First-principles data

Calculations on a (100)-oriented film of Fe<sub>4</sub>Ni (~12 Å slab cut parallel to the {211} planes of the cubic parent structure) with PBE+rVV10L yield a N(E) within ~0.2 eV of E<sub>F</sub> of 1.085 states/eV per atom, a spin polarization near E<sub>F</sub> of -44.25 % and a maximum spin magnetic moment on a single atom of 2.791 Bohr magnetons.
With r2SCAN, we obtain for a neutral Al vacancy in ThAl2 (P6/mmm) (36-atom cell) a N(E) within ~0.4 eV of E<sub>F</sub> of 0.379 states/eV per atom.
Calculations on the (001) surface of ZrNbP (Pnma) (8.2 Å film) with PBEsol yield a WF of 4.08 eV.
With PBE+D3(BJ), we obtain for a Sb atom occupying a Si lattice site (site 2 of 2) in alpha-trisilicon tetranitride (1 out of 12) (remark: doubtful: it includes the strain energy of another functional's geometry) a substitution energy E<sub>sub</sub> of 6.75 eV.
With PET-OMat-S (machine-learned potential), we obtain for Ga<sub>3</sub>Al<sub>2</sub>PSbAs<sub>3</sub> (Cm, no. 8) a V/N of 24.3 A^3/atom.
With PBE, we obtain for a B atom occupying a C lattice site in Mo<sub>3</sub>C<sub>2</sub>P (R32, no. 155) (1 out of 8) a N(E) within ~0.4 eV of E<sub>F</sub> of 0.274 states/eV per atom.
With PBE, we obtain for the (11-20) surface plane of CaAl<sub>2</sub>Ge<sub>2</sub> (P-3m1, no. 164) (slab thickness = 4.2 Å) an ionization potential of 4.38 eV.
Experiment gives HgTe (F-43m) a volume of 34.01 Å³/atom (diffraction). Calculations on HgTe (F-43m) with PBEsol yield a V/N of 34.5 A^3/atom.